DFT results

ordered Ga0.25Al0.75P (Cc, no. 9) / r²SCAN / cell length a 13.39 Å / b-axis length 7.732 Å / unit-cell edge length c 6.697 Å / conventional unit-cell parameter β 109.5 degrees
ordered CaW0.5Mo0.5O4 (C2, no. 5), N atom occupying an O lattice site (site 1 of 4), 12.5% N doping / GGA-PBE / cell length a 11.51 Å / b-axis length 6.623 Å / unit-cell edge length c 5.001 Å / average distance from the impurity site to its closest neighbour 1.846 Å / lattice volume change on a per-atom basis 2.730 %
bcc iron (Im-3m, no. 229), Mn substitutional, 12.5% Mn doping / GGA-PBEsol / cell length a 2.783 Å / mean dopant-site bond length (CN = 8) 2.410 Å / lattice volume change on a per-atom basis -0.467 %
orthorhombic silicon diselenide, Al atom occupying a Si lattice site, 12.5% Al doping, +1% biaxial strain in the (100) plane / rev-vdW-DF2 / cell length a 5.827 Å / b-axis length 9.511 Å / unit-cell edge length c 5.953 Å / mean dopant-site bond length (CN = 4) 2.412 Å / lattice volume change on a per-atom basis -1.914 %
WC-type niobium nitride, -0.5% biaxial strain in the (0001) plane / GGA-PBE / cell length a 2.945 Å / unit-cell edge length c 2.888 Å; vs expt.: unstrained NbN (P-6m2): a = 2.94, c = 2.79 Å (diffraction)
CdGeO3 (cadmium metagermanate) (R-3c, no. 167), Ga atom occupying a Ge lattice site, 1 of 8 replaced / r²SCAN / cell length a 5.289 Å / unit-cell edge length c 12.97 Å / mean dopant-site bond length (CN = 6) 1.984 Å / lattice volume change on a per-atom basis 0.910 %
LaAgW2O8 (C2/m) / GGA-PBEsol / cell length a 10.29 Å / b-axis length 11.13 Å / unit-cell edge length c 7.337 Å / ρ 7.555 g/cm3 / nearest-neighbor distance averaged over all atoms 1.916 Å / conventional unit-cell parameter β 129.0 degrees
rock salt yttrium arsenide / GGA-PBE / cell length a 5.826 Å / ρ 5.502 g/cm3 / nearest-neighbor distance averaged over all atoms 2.913 Å / minimum interatomic distance 2.913 Å; vs expt.: a = 5.786 Å (NaCl type), density = 5.59 g/cm³ (cubic)
willemite-II silicon nitride (I-43d, no. 220), O atom occupying a N lattice site, 1 of 16 replaced / GGA-PBEsol / cell length a 6.474 Å / mean dopant-site bond length (CN = 3) 1.820 Å / lattice volume change on a per-atom basis 0.764 %
ordered Mg0.5Zn0.5Sn0.5Si0.5N2 (I-4, no. 82) / GGA-PBE / cell length a 4.703 Å / unit-cell edge length c 8.886 Å / ρ 4.942 g/cm3 / nearest-neighbor distance averaged over all atoms 1.890 Å / mean Mg–neighbor distance (4 nearest neighbors) 2.113 Å / mean Zn–neighbor distance (4 nearest neighbors) 2.068 Å
RuTaN (P4/nmm, no. 129) / GGA-PBE / cell length a 3.023 Å / unit-cell edge length c 7.980 Å
ordered HfGe0.5Si0.5O4 (C2, no. 5) / r²SCAN / cell length a 6.759 Å / b-axis length 10.45 Å / unit-cell edge length c 4.780 Å
MoNbSe4 (Cm, no. 8) / r2SCAN+D3(BJ) / cell length a 12.80 Å / b-axis length 3.388 Å / unit-cell edge length c 5.873 Å / ρ 6.658 g/cm3 / nearest-neighbor distance averaged over all atoms 2.546 Å / conventional unit-cell parameter β 98.86 degrees
Ga3PAs2 (P3m1, no. 156), S atom occupying a P lattice site, 1 of 4 replaced / GGA-PBEsol / cell length a 3.976 Å / unit-cell edge length c 9.660 Å / mean dopant-site bond length (CN = 4) 2.468 Å / lattice volume change on a per-atom basis 1.126 %
WSSe, two-dimensional crystal / GGA-PBE / cell length a 3.253 Å / geometric thickness (center to center of the outermost atoms) 3.253 Å
MgZnO2 (Cm), Se substituting for O (site 1 of 8), 1 in 16 / GGA-PBE / cell length a 22.01 Å / b-axis length 3.349 Å / unit-cell edge length c 5.787 Å / mean dopant-site bond length (CN = 4) 2.398 Å / lattice volume change on a per-atom basis 4.924 %
alpha-LiSiNO, Mn atom occupying a Li lattice site, 1 of 8 replaced / GGA-PBE / cell length a 5.248 Å / b-axis length 6.422 Å / unit-cell edge length c 4.824 Å / mean dopant-site bond length (CN = 3) 2.111 Å / lattice volume change on a per-atom basis 1.161 %
ordered Ge0.625Si0.375 (Cm, no. 8) / GGA-PBE / cell length a 27.16 Å / b-axis length 3.983 Å / unit-cell edge length c 6.883 Å / conventional unit-cell parameter β 104.7 degrees
CrN (chromium nitride) (I4/mmm, no. 139) / GGA-PBEsol / cell length a 2.884 Å / unit-cell edge length c 4.059 Å
Ge3Bi2Te6 (Cm, no. 8), B atom occupying a Ge lattice site (site 2 of 3), 1 of 9 replaced / rVV10 / cell length a 7.463 Å / b-axis length 4.307 Å / unit-cell edge length c 22.16 Å / mean dopant-site bond length (CN = 3) 2.233 Å / lattice volume change on a per-atom basis -0.746 %
Ag4SrSb2 (R-3m, no. 166) / r²SCAN / cell length a 4.748 Å / unit-cell edge length c 25.36 Å; vs expt.: a = 4.74, c = 25.029 Å (trigonal CaCu4P2-type, hexagonal setting, X-ray diffraction)
stishovite (SiO2) (P42/mnm) / GGA-PBE / cell length a 4.249 Å / unit-cell edge length c 2.704 Å / ρ 4.087 g/cm3 / nearest-neighbor distance averaged over all atoms 1.782 Å / minimum interatomic distance 1.782 Å; vs expt.: a = 4.179, c = 2.665 Å (stishovite, 298 K, X-ray diffraction), density = 4.28 g/cm³ (stishovite, calculated from X-ray cell)
Ti2ZrPb3O9 (Pmm2, no. 25), Cu atom occupying a Pb lattice site (site 2 of 2), 1 of 6 replaced / GGA-PBEsol / cell length a 3.957 Å / b-axis length 11.82 Å / unit-cell edge length c 4.237 Å / lattice volume change on a per-atom basis -0.567 %
In2Ga3AlN6 (P3m1), O substituting for N (site 2 of 6), 1 in 18 / r²SCAN / cell length a 3.289 Å / unit-cell edge length c 16.21 Å / mean dopant-site bond length (CN = 4) 2.056 Å / lattice volume change on a per-atom basis 0.707 %
Cd4HgS5 (R3m) / GGA-PBE / cell length a 4.206 Å / unit-cell edge length c 51.45 Å / ρ 5.122 g/cm3 / nearest-neighbor distance averaged over all atoms 2.572 Å / minimum interatomic distance 2.570 Å; vs expt.: Cd4HgS5 (phase not stated): density = 5.492 g/cm³ (orthorhombic, X-ray density from lattice parameters)
TaScC2 (R-3m, no. 166) / GGA-PBEsol / cell length a 3.170 Å / unit-cell edge length c 15.77 Å / ρ 9.074 g/cm3 / nearest-neighbor distance averaged over all atoms 2.232 Å / minimum interatomic distance 2.210 Å
ordered W0.5Mo0.5N (P3m1, no. 156), Sn atom occupying a W lattice site (site 2 of 2), 12.5% Sn doping / DFT-LDA / cell length a 2.830 Å / unit-cell edge length c 11.55 Å / mean dopant-site bond length (CN = 6) 2.372 Å / lattice volume change on a per-atom basis 2.144 %
TiTa2NbC4 (P2/m) / GGA-PBE / cell length a 5.445 Å / b-axis length 3.146 Å / unit-cell edge length c 5.452 Å / conventional unit-cell parameter β 109.5 degrees
GaInZn3O6 (R3m, no. 160), F atom occupying an O lattice site (site 5 of 6), 5.56% F doping / GGA-PBEsol / cell length a 3.315 Å / unit-cell edge length c 41.42 Å / mean dopant-site bond length (CN = 4) 2.294 Å / lattice volume change on a per-atom basis 1.791 %
AlInScN3 (P-3m1, no. 164), Hf atom occupying a Sc lattice site, 1 of 8 replaced / r²SCAN / cell length a 3.124 Å / unit-cell edge length c 15.32 Å / mean dopant-site bond length (CN = 6) 2.210 Å / lattice volume change on a per-atom basis 0.254 %
SiS2-type beryllium chloride / r2SCAN+D3(BJ) (remark: doubtful) / cell length a 5.144 Å; vs expt.: a = 5.285, b = 9.807, c = 5.227 Å (diffraction, on the paper's own axes)
InGa6YN8 (P-42m), Si substituting for Ga (site 1 of 3), 1 in 12 / GGA-PBE / cell length a 4.704 Å / unit-cell edge length c 9.375 Å / mean dopant-site bond length (CN = 4) 1.808 Å / lattice volume change on a per-atom basis -0.418 %